Computed values

PET-OMat-S+D3(BJ) (machine-learned potential) predicts that CuBi2S3F (space group P2_1/m, monoclinic) (-1% uniaxial strain along [010]) has an average volume per atom of 19.5 Å³ per atom. DFT-PBEsol gives BaCrS2 (space group P4/nmm, tetragonal) an average volume per atom of 23.0 Å³ per atom. PET-OMat-S (machine-learned potential) gives InPSTe2 (space group Imm2, orthorhombic) (at 0.5 GPa) an average volume per atom of 27.6 Å³ per atom. r2SCAN+D3(BJ) predicts that C4H8N2O4 (space group C2/m) (at 2 GPa) has an average volume per atom of 8.4 Å³ per atom. Experimentally, C4H8N2O4 (C2/m) at ambient pressure has a volume of 9.35 Å³/atom (diffraction). DFT (r2SCAN) gives Ba2LaAcO4I2 (space group Amm2) an average volume per atom of 26.7 Å³ per atom. LAK predicts that TaSi (space group Cmmm, orthorhombic) has an average volume per atom of 15.9 Å³ per atom. DFT (LDA) predicts that AgCdF3 (space group Pm-3m) has an average volume per atom of 15.0 Å³ per atom. rVV10 gives NbCo2Fe (space group P4/mmm, tetragonal) (remark: not the ground state) an average volume per atom of 13.1 Å³ per atom. DFT-PBEsol predicts that ordered Mo0.5W0.5Ir3Ge4 (space group R3, rhombohedral) (at 16 GPa) has an average volume per atom of 13.8 Å³ per atom. rVV10 gives C10H10O2S2 (space group C2/c, monoclinic) an average volume per atom of 10.2 Å³ per atom. Measurements on it find a volume of 10.54 Å³/atom (153 K, diffraction). GFN1-xTB (tight binding) predicts that Bi8Te3 (space group R-3m, rhombohedral) (at 2 GPa) has an average volume per atom of 31.5 Å³ per atom. EAM (force field) gives Fe5PtPdNi (space group Amm2, orthorhombic) an average volume per atom of 12.2 Å³ per atom. hybrid DFT (HSE06) gives Pt3Si (space group C2/m) (-3% biaxial strain in the (100) plane) an average volume per atom of 14.4 Å³ per atom. DFT (r2SCAN) predicts that Ag2Cu3Al5 (space group Cm) (-2.4% biaxial strain in the (100) plane) has an average volume per atom of 14.7 Å³ per atom. r2SCAN+D3(BJ) predicts that C5H4N2Se2 (space group P2_1/m, monoclinic) (+2% biaxial strain in the (010) plane) has an average volume per atom of 12.2 Å³ per atom. hybrid DFT (HSE06) gives TaNbW2Co8 (space group P3m1) (-4.5% uniaxial strain along [1-100]) an average volume per atom of 11.8 Å³ per atom. DFT-PBEsol predicts that MoIr (space group Pnma, orthorhombic) (-1% uniaxial strain along [001]) has an average volume per atom of 14.5 Å³ per atom. Experimentally, unstrained MoIr (Pmma) has a volume of 14.64 Å³/atom (diffraction). rev-vdW-DF2 predicts that PdV2Te6 (space group C2/m) has an average volume per atom of 24.5 Å³ per atom. DFT-PBEsol gives Lu2ZnGe2 (space group Immm) an average volume per atom of 19.3 Å³ per atom. DFT-PBEsol predicts that Mn2Co2Ni3 (space group Cmmm) (remark: not the ground state) has an average volume per atom of 10.6 Å³ per atom. SevenNet-0 (machine-learned potential) gives ZrCoSi (space group Pnma) (-1.2% biaxial strain in the (010) plane) an average volume per atom of 14.8 Å³ per atom. PET-OMat-S (machine-learned potential) predicts that Mo4Ru5Al (space group P4/mmm, tetragonal) has an average volume per atom of 14.6 Å³ per atom. DFT-PBEsol predicts that BeHg4Se5 (space group I-4, tetragonal) (-0.8% biaxial strain in the (100) plane) has an average volume per atom of 25.8 Å³ per atom. DFT-PBEsol predicts that ordered Ba0.5Sr0.5MgAg (space group Cmmm, orthorhombic) has an average volume per atom of 28.8 Å³ per atom.